Calculated properties

compound, space group, case, theory, remark, result, experiment
Cd1 K1 N3 O6, R3, "Va_N^0, 33-atom cell", HSE06, -, computed max. energy gap near EF 2.925 eV; computed gap between the highest occupied and lowest unoccupied levels 2.925 eV; net spin magnetic moment per cell 1 Bohr magnetons; largest local magnetic moment (spin contribution) 0.372 Bohr magnetons, -
Ba3 Ca1 O9 Ta2, P-3m1, "S_O (next to 1 Ta), 11.1% S", HSE06, -, computed max. energy gap near EF 3.757 eV; computed gap between the highest occupied and lowest unoccupied levels 3.757 eV, -
Cs2 Cu3 F12 Hf1, R-3m, -, HSE06, not the ground state; doubtful, computed max. energy gap near EF 4.246 eV, -
Ba3 Mn1 O9 Ti2, P-3m1, "Va_O^0 (next to 1 Mn and 1 Ti), 30-atom cell", r²SCANh, -, computed max. energy gap near EF 2.060 eV; computed gap between the highest occupied and lowest unoccupied levels 2.060 eV; net spin magnetic moment per cell 8 Bohr magnetons; largest local magnetic moment (spin contribution) 3.680 Bohr magnetons, -
Al1 As4 Ga5 P2, P3m1, "C_P (site 2 of 2), 1 in 8", PBEsol, -, computed max. energy gap near EF 0.607 eV; computed gap between the highest occupied and lowest unoccupied levels 0.000 eV, -
Rb2Na2ThO4, C2/m, -, LDA, -, computed max. energy gap near EF 1.892 eV; computed gap between the highest occupied and lowest unoccupied levels 1.892 eV, -
Pb8S7Se, Cmmm, "P substituting for S (site 2 of 3), 1 in 14", HSE06, -, computed max. energy gap near EF 0.568 eV; computed gap between the highest occupied and lowest unoccupied levels 0.000 eV, -
Hg1 O1, P3221, "Tl_Hg, 1 in 12", HSE06, -, computed max. energy gap near EF 1.423 eV; computed gap between the highest occupied and lowest unoccupied levels 0.000 eV, "undoped Hg1 O1 (montroydite, Pnma): band gap = 1.9 eV"
Cu1 K2 Rb3 Sb2, R-3m, "Ba_Rb (next to 3 Cu, 4 K, 4 Rb and 3 Sb), 1 in 12", r²SCAN, -, computed max. energy gap near EF 1.238 eV; computed gap between the highest occupied and lowest unoccupied levels 0.000 eV, -
Mg3CdZn2S6, R3m, "neutral Zn vacancy (site 1 of 2), 48-atom cell", HSE06, -, computed max. energy gap near EF 2.242 eV; computed gap between the highest occupied and lowest unoccupied levels 0.396 eV; net spin magnetic moment per cell 2 Bohr magnetons; largest local magnetic moment (spin contribution) 0.384 Bohr magnetons, -
Ba3SiCl2, Immm, "Se substituting for Cl, 1 in 10", HSE06, -, computed max. energy gap near EF 0.217 eV; computed gap between the highest occupied and lowest unoccupied levels 0.000 eV, -
demicheleite-(Br) (BiSBr), Pnma, -, PBE0@PBE, -, computed max. energy gap near EF 3.317 eV; computed gap between the highest occupied and lowest unoccupied levels 3.317 eV, band gap = 1.95 eV (experimental value quoted from Springer Materials)
Pb7S3Se4, Cm, "neutral Pb interstitial, 42-atom cell", LDA, -, computed max. energy gap near EF 0.302 eV; computed gap between the highest occupied and lowest unoccupied levels 0.000 eV, -
CsSnGaF6, P1, "neutral Ga interstitial, 27-atom cell", HSE06, -, computed max. energy gap near EF 1.546 eV; computed gap between the highest occupied and lowest unoccupied levels 1.389 eV; net spin magnetic moment per cell 1 Bohr magnetons; largest local magnetic moment (spin contribution) 0.105 Bohr magnetons, -
In1 Li1 Pd1 Zr1, F-43m, "Cd_In, 1 in 8", HSE06, -, computed max. energy gap near EF 0.779 eV; computed gap between the highest occupied and lowest unoccupied levels 0.000 eV, -
Mg2 Nb2 O7, P-1, "Mg_Nb^0 (6-fold site), 44-atom cell", DD-RSH-CAM, -, computed max. energy gap near EF 4.791 eV; computed gap between the highest occupied and lowest unoccupied levels 4.791 eV; net spin magnetic moment per cell 3 Bohr magnetons; largest local magnetic moment (spin contribution) 1.451 Bohr magnetons, -